First-principles data

Ga4Al3As7 in P1 / rev-vdW-DF2 / calculated E_g 0.9 eV
Ti2S3Te in P3m1, under 2 GPa / HSE06+D3(BJ) / calculated E_g 0.0 eV
PdSn4 in Ccce, +3% biaxial strain in the (001) plane, other dimensions held / OFR2 / calculated E_g 0.0 eV
LiGaSe2 in P-4m2 / HSE / calculated E_g 2.4 eV; vs experimental value: LiGaSe2 (Pna21): band gap 3.66 eV (at 80 K, from the optical absorption edge, on a single crystal)
Sr2MgBr6 in C2/m / DSH / calculated E_g 5.7 eV
Fr5BrClI3 in P1, P1-type order, 40% pairs of dissimilar atoms / r2SCANh / calculated E_g 4.6 eV
BeZn3Te3S in R3m / HISS+SOC / calculated E_g 2.2 eV
Li3CuCl4 in R3m / DD-r2SCANH / calculated E_g 5.4 eV
Hf3P4 in C2/m / GGA-PBEsol / calculated E_g 0.0 eV
BaSiH6 in Fm-3m / RS-DDH / calculated E_g 4.5 eV
Ca3N2 in P6_3/mmc / GW (G0W0@r2SCAN) / calculated E_g 1.5 eV; vs experimental value: Ca3N2 (α, anti-bixbyite, Ia-3): band gap 1.55 eV
Ba6Bi3N2 in I4/mmm, uniaxial strain ∥ [110]: -2% / HISS (remark: doubtful: it relaxed to a cell whose proportions differ from the given one's by over 8%) / calculated E_g 0.0 eV
Ti5Al11 in P4mm / OFR2 / calculated E_g 0.0 eV
VNbCN in C2/m / LDA / calculated E_g 0.0 eV
InSbSe4 in P-1 / HSE / calculated E_g 0.0 eV
Mg4IrPtAl2 in P-6m2, -1% biaxial strain in the (0001) plane / r²SCAN / calculated E_g 0.0 eV
Mg2ScPd9 in R-3m, under 4 GPa / SOGGA11 / calculated E_g 0.0 eV
Zn4STe3 in P-43m / PBEsol+D3(BJ) / calculated E_g 1.3 eV
Hf2TiW3C2 in P3m1 / HSE / calculated E_g 0.0 eV
CuGaSTe in Cc / r²SCAN / calculated E_g 0.9 eV
Li2CdGeSe2Te2 in C2 / SCAN+rVV10 / calculated E_g 1.4 eV
Sr4Hf3O10 in I4/mmm / PBE0 / calculated E_g 6.0 eV
C3H5AuFAs in P2_1/m / r2SCAN+D4+SOC / calculated E_g 0.0 eV
Ga5P3As2 in C2 / HSEsol / calculated E_g 2.1 eV; vs experimental value: GaAs0.4P0.6 (alloy, F-43m): band gap 2.1 eV (300 K)